Calculated properties

Mo₃CrN₄ (molybdenum chromium nitride) (P-6m2)
functional: PBE
remark: doubtful
formation energy: -0.4 eV per atom

Cs3OCl (Pnma), (010) surface, 6.7 Å film
functional: PBE
mean distance to the nearest neighbour: 2.842 Å
distance between the film's outermost nuclei: 7.329 Å
shortest distance between two atoms: 2.574 Å

ScAgS₂ (scandium silver sulfide) (R3m), (11-20)-oriented surface, 7.4-Å-thick slab
functional: PBEsol
surface energy: 0.6 J/m²

W-Ag compound W₂Ag (Fmmm)
functional: WC
calculated band gap: 0.0 eV

ordered In₀.₅Ga₀.₅Se (P3m1), 2D sheet, number of layers: 3
functional: PBE+D3(BJ)
calculated band gap: 0.7 eV

Sr₂HfTiO₆ (strontium hafnium titanium oxide) (Fm-3m)
functional: PBE+U
bulk modulus: 162 GPa

ordered BeBr₀.₅Cl₁.₅ (Cm)
functional: PBE+D3(BJ)
shear modulus (Hill average): 6.69 GPa
Young's modulus (Hill average): 16.67 GPa
highest zone-centre vibration of the computed cell: 668.0 cm⁻¹
energy of mixing from BeCl2 and BeBr2 in the Ibam structure: 2.191 meV/atom
Poisson's ratio (Hill average): 0.246

Cd₃ZnSe₂Te₂(010) surface (Cm), 6.6-Å-thick slab
functional: HSE06@PBE
calculated band gap: 2.2 eV

TiO₂(B), (001)-oriented surface, 12.7-Å-thick slab
functional: LDA
remark: doubtful: the k-points may have missed a band edge, or a crossing of bands
ionization energy: 7.0 eV
measured: TiO2 (P42/mnm): ionisation energy = 7.36 eV (single crystal, (001) face, photoelectron spectroscopy)

CaLa (P4/mmm)
functional: PBE
remark: doubtful: the cell and its end members may not have kept one structure
energy of mixing from Ca and La in the Fm-3m structure: 101.0 meV/atom

NiMoP₂ (nickel molybdenum phosphide) (P6₃/mmc), (11-20)-oriented surface, 6.6-Å-thick slab
functional: r²SCAN
calculated band gap: 0.0 eV

hcp Ag (P63/mmc), neutral Ag interstitial, 36-atom cell, from the pure elements
functional: LDA
remark: doubtful: it includes the strain energy of another functional's geometry
formation energy: 3.5 eV

CoAuIn2 (Cmmm)
functional: WC
remark: doubtful
magnetic moment: 0.2 μB per atom

ZrMoN₂ (zirconium molybdenum nitride) (P3m1), Pb-on-Zr substitution, 1 of 9 replaced
functional: PET-OMat-S (machine-learned potential)
substitution energy: 4.5 eV

Mn2SSe (R-3m), Sb substituting for Se, 1 in 7
functional: PBEsol
substitution energy: 1.9 eV

CdIn2Se4 (P-42m)
functional: PBEsol
remark: doubtful
mean electronic relative permittivity: 8.173
long-wavelength refractive index (mean over directions): 2.859

alpha-SnO (P4/nmm), 2D sheet, number of layers: 3
functional: vdW-DF-cx
ionization energy: 4.5 eV
measured: SnO (P4/nmm): ionisation energy = 4.65 eV (film, p-type, measured in air, photoelectron spectroscopy in air)

WPCl, neutral P on the Cl site in a sheet, calculated in a cell of 36 atoms
functional: HSE06
remark: doubtful
calculated widest gap near the Fermi level: 1.031 eV
net spin moment of the cell: 2 μB

NaSnP (P63mc), (11-20) surface, 9.8 Å film
functional: PBE
electron affinity: 3.6 eV

ordered Sn₀.₁₂₅Ge₀.₈₇₅ (P-43m), neutral vacancy on the Ge sublattice (next to 4 Ge), calculated in a cell of 32 atoms
functional: vdW-DF-cx
density of states within about 0.4 eV of the Fermi level: 0.230 states/eV per atom

TaNiSi (tantalum nickel silicide) (F-43m)
functional: SevenNet-l3i5 (machine-learned potential)
volume: 15 Å³ per atom

Sn₃Ge₅Si₄ (P3m1), Al-on-Sn substitution (next to 3 Ge and 1 Si), with 16.7% aluminum
functional: r²SCAN
lattice constant a: 4.061 Å
lattice constant c: 20.38 Å
mean distance from the doped site to its 4 nearest neighbours: 2.503 Å
change in volume per atom: -1.774 %

Na3As-type Li₃P
functional: PBE
lattice constant a: 4.226 Å
lattice constant c: 7.549 Å
measured: a = 4.273, c = 7.595 Å (Na3As type)

alpha-MoB₂
functional: r2SCAN+SOC
density of states within about 0.2 eV of the Fermi level: 0.476 states/eV per atom
mean Fermi velocity: 6.667 10⁵ m/s